{"compound": "MgAl₂Se₄", "space_group": "P3̄m1", "method": "HSEsol", "theoretical E_gap [eV]": 0.2}
{"compound": "LiCuO₂", "space_group": "C2/m", "method": "DFT-HSE06", "atomic volume [Å^3/atom]": 9}
{"compound": "TiRh₇", "space_group": "Fm3̄m", "method": "DFT-PBE", "volumetric mass density [g cm⁻³]": 11.28, "formation energy ΔEcp relative to the most competing phases [meV atom⁻¹]": -19, "cohesive energy [eV atom⁻¹]": 6.00, "DOS at EF [per eV per atom]": 0.87}
{"compound": "Ca₂SbN₃", "space_group": "C2/m", "method": "DFT-r2SCAN", "volumetric mass density [g cm⁻³]": 5.05, "formation energy ΔEcp relative to the most competing phases [meV atom⁻¹]": 74, "cohesive energy [eV atom⁻¹]": 4.17}
{"compound": "AgCuSiS3", "space_group": "Cc", "method": "r2SCANh", "atomic volume [Å^3/atom]": 19}
{"compound": "HgFeI₄", "space_group": "I222", "method": "r2SCAN+U+rVV10", "largest site-resolved magnetic moment [μB]": 3.59, "Js [T]": 0.00, "E(lowest non-FM order) − E(FM) [meV per magnetic atom]": -1}
{"compound": "Ag₂BaS₂", "space_group": "I4/mmm", "method": "r2SCAN+rVV10", "formation enthalpy [eV atom⁻¹]": -1.1}
{"compound": "Ca₂C₆S", "space_group": "R3̄m", "method": "r2SCAN+rVV10", "formation enthalpy [eV atom⁻¹]": -0.6}
{"compound": "NaFeO2", "space_group": "Pna21", "system": "transition: Néel", "lab value": "Néel temperature 723 K (β, orthorhombic)", "method": "r2SCAN+U fit to orders, Monte Carlo", "Néel temperature from energy mapping [K]": 709}
{"compound": "MgAl2S4", "space_group": "Imma", "lab value": "MgAl2S4 (Pnma): band gap 4.33 eV (single crystal, 13 K, optical absorption)", "method": "DFT-HSE06", "theoretical Eg^dir [eV]": 2.56}
{"compound": "Cs₁₂Cr₅O₁₆F₇", "space_group": "R3̄m", "method": "r2SCAN+U", "volumetric mass density [g cm⁻³]": 4.14, "formation energy ΔEcp relative to the most competing phases [meV atom⁻¹]": 37}
{"compound": "CuFeF₆", "space_group": "P2₁/c", "system": "transition: Curie", "method": "PBE+U linear response, Monte Carlo", "linear-response Curie temperature TC [K]": 589}
{"compound": "Ra₂SiS₄", "space_group": "Pnma", "method": "r2SCANh", "theoretical E_gap [eV]": 3.8}
{"compound": "trirutile Cr₂MoO₆", "method": "DFT-HSE06", "atomic volume [Å^3/atom]": 10}
{"compound": "RbNi2S2", "space_group": "I4/mmm", "method": "DFT-r2SCAN", "remark": "the magnetic order is undecided", "magnetic moment per atom [μB per atom]": 0.6}
{"compound": "LaTiF7", "space_group": "Pmmn", "method": "r2SCAN+rVV10", "theoretical E_gap [eV]": 4.5}
{"compound": "TlHgF₃", "space_group": "Pm3̄m", "method": "DFT-r2SCAN", "electronic dielectric permittivity εel (r2SCAN meta-GGA)": 3.45}
{"compound": "holmium tritelluride (HoTe₃)", "space_group": "Cmcm", "method": "vdW-DF3-opt2", "remark": "4f moments left out", "magnetic moment per atom [μB per atom]": 0.0}
{"compound": "Sc₃Ti₂Pt₃", "space_group": "P6₃/mcm", "system": "temperature: 1200", "method": "PET-OMat, by classical dynamics at 300 K", "linear expansion coefficient α at 300 K from uMLIP molecular dynamics [×10⁻⁶ K⁻¹]": 13.3}
{"compound": "NaLi₂Tl₃F₁₂", "space_group": "P3", "method": "DFT-r2SCAN", "volumetric mass density [g cm⁻³]": 7.24, "cohesive energy [eV atom⁻¹]": 3.54}
{"compound": "KMgBe₃F₉", "space_group": "P6̄c2", "method": "r2SCAN0", "magnetic moment per atom [μB per atom]": 0.0}
{"compound": "rubidium tin triiodide (RbSnI₃)", "space_group": "Pnma", "method": "DFT-PBE", "volumetric mass density [g cm⁻³]": 4.32, "formation energy ΔEcp relative to the most competing phases [meV atom⁻¹]": -7, "cohesive energy [eV atom⁻¹]": 2.51}
{"compound": "strontium diiodide (SrI₂)", "space_group": "Fm3̄m", "lab value": "SrI2 (Pbca): volume 41.45 Å³/atom (diffraction)", "method": "r2SCAN+rVV10", "atomic volume [Å^3/atom]": 42}
{"compound": "TlCoO₂", "space_group": "I4̄2d", "method": "r2SCAN+rVV10", "volumetric mass density [g cm⁻³]": 8.05, "formation energy ΔEcp relative to the most competing phases [meV atom⁻¹]": 137, "cohesive energy [eV atom⁻¹]": 4.25, "DOS at EF [per eV per atom]": 0.05}
{"compound": "TiTaCu", "space_group": "P4/nmm", "method": "DFT-r2SCAN", "magnetic moment per atom [μB per atom]": 0.0}
{"compound": "caesium hexafluorohafnate (Cs₂HfF₆)", "space_group": "P3̄m1", "lab value": "volume 19.65 Å³/atom (diffraction)", "method": "DFT-r2SCAN", "atomic volume [Å^3/atom]": 20}
{"compound": "Tl₂HfI₆", "space_group": "P4/mnc", "method": "r2SCAN+rVV10", "formation enthalpy [eV atom⁻¹]": -0.9}
{"compound": "K₃TaS₄", "space_group": "I4̄3m", "method": "DFT-HSE06", "theoretical E_gap [eV]": 3.5}
{"compound": "caesium tetrafluoroaluminate (CsAlF₄)", "space_group": "P4/mmm", "method": "DFT-HSE06", "theoretical Eg^dir [eV]": 9.83, "volumetric mass density [g cm⁻³]": 4.28, "formation energy ΔEcp relative to the most competing phases [meV atom⁻¹]": 14}
{"compound": "Sm₂CoCrO₆", "space_group": "P2₁/c", "method": "DFT-r2SCAN", "remark": "4f moments left out", "magnetic moment per atom [μB per atom]": 0.3}
{"compound": "sulvanite Cu3NbSe4", "space_group": "P-43m", "lab value": "band gap 2.13 eV (optical)", "method": "DFT-HSE06", "theoretical E_gap [eV]": 2.3}
{"compound": "CsK₂Zn₃As₃", "space_group": "P6̄2m", "method": "HSEsol", "atomic volume [Å^3/atom]": 27}